PtPdSi2 (Pmn21), neutral Si-on-Pt antisite, under +1.6% of biaxial strain in the (001) plane (on the ordered crystal's own axes), 32-atom cell, from the pure elements by LDA → ΔE<sub>f</sub> 3.07 eV
BP, thin (110)-oriented layer, thickness ≈ 10 Å, N substituted for the outermost P by PBEsol → electron affinity 4.28 eV
K<sub>2</sub>SbNbO<sub>6</sub> (Pmm2), neutral K monovacancy, 40-atom host supercell by r2SCAN → mean outward NN displacement Δr around the defect 0.034 Å, maximum change in position of a host atom 0.054 Å
(001) rutile VO<sub>2</sub> surface, d<sub>slab</sub> = 5.7 Å by SevenNet-0 (machine-learned potential) → surface formation energy 0.97 J/m^2
Sb<sub>2</sub>Te<sub>3</sub>, isolated sheet by PBE (remark: doubtful) → hole conductivity effective mass (directional harmonic mean) 1.027 mₑ
Al<sub>3</sub>B<sub>5</sub>N<sub>8</sub> (Cm), C incorporated on the N sublattice (site 4 of 6), sublattice concentration 1/16 by PBEsol → theoretical maximum bandgap in the neighbourhood of the Fermi energy 1.731 eV, theoretical highest occupied to lowest unoccupied eigenvalue gap 0.000 eV
SrTiO3 (R3m) by rigid-ion Morse (force field) (remark: doubtful: this method may have relaxed the cell to another structure than the given one) → average volume per atom 12.1 Å3/atom [lab value: SrTiO3 (Pm-3m): volume = 11.85 Å³/atom (diffraction)]
NiAs-type VP (P63/mmc), (10-10) surface, 8.0 Å film by PBEsol → electron work function 4.83 eV
HfZrGe4Si2O16 (C2/m) by PBEsol → average volume per atom 9.8 Å3/atom
MoSeTe, isolated sheet by HSE06 (remark: doubtful) → electron affinity 3.97 eV
2H-WSe<sub>2</sub> (P6<sub>3</sub>/mmc), neutral Se self-interstitial, (0001) biaxial strain ε = +2.4%, 24-atom cell, Se-rich limit by PBE+D3(BJ) → ΔE<sub>f</sub> 4.14 eV
C3Si (P-4m2), neutral Si-on-C antisite (next to 2 C and 2 Si), under +1% of biaxial strain in the (001) plane, 32-atom cell by HSE06 → theoretical maximum bandgap in the neighbourhood of the Fermi energy 1.433 eV, theoretical highest occupied to lowest unoccupied eigenvalue gap 1.433 eV
Sn<sub>2</sub>GeSe<sub>6</sub> (C2/m) by SevenNet-0+D3(BJ) (machine-learned potential) → ΔE<sub>f</sub> -0.36 eV per atom
ZrSSe (P3m1), isolated sheet, 2 ML by HSE06@PBE → theoretical E<sub>g</sub> 1.40 eV [lab value: ZrSSe (P-3m1): band gap = 1.46 eV (single crystal, n-type, approximate)]
Ga2SeS (R3m), sheet, 1 layer by PBE+D3(BJ) → ΔE<sub>f</sub> -0.58 eV per atom
SnRbCsI<sub>6</sub> (F-43m) by revTPSS → average volume per atom 45.7 Å3/atom
(11-20) Ga<sub>2</sub>NP surface (P3m1), d<sub>slab</sub> = 3.5 Å by PBEsol → electron affinity 3.25 eV
(110) NiPdFeMn surface (P4mm), d<sub>slab</sub> = 3.8 Å by PBEsol → electron work function 4.65 eV
As<sub>2</sub>S<sub>3</sub> (P2<sub>1</sub>/c) by PBE+D3(BJ) → average volume per atom 22.0 Å3/atom [lab value: volume = 23.14 Å³/atom (diffraction)]
Ga<sub>3</sub>AlO<sub>6</sub> (Cm), neutral Ga monovacancy (site 3 of 3), 30-atom host supercell by revTPSS → total spin moment per cell 3 μ_B, maximum spin magnetic moment on a single atom 0.635 μ_B
HfSSe (P2/m) by GLLB-SC → theoretical min. direct gap 1.555 eV
In3TeSeS (Cm), 2D sheet, 1 layer by PBE+D3(BJ) (remark: doubtful) → ionization potential 5.72 eV
Hf<sub>12</sub>As<sub>2</sub>S<sub>19</sub>Se<sub>3</sub> (P1), two solute atoms near each other by PBE → theoretical maximum bandgap in the neighbourhood of the Fermi energy 0.201 eV, theoretical highest occupied to lowest unoccupied eigenvalue gap 0.201 eV
(110) LaAg<sub>2</sub>Mg surface (Fm-3m), d<sub>slab</sub> = 10.1 Å by PBEsol → surface formation energy 0.86 J/m^2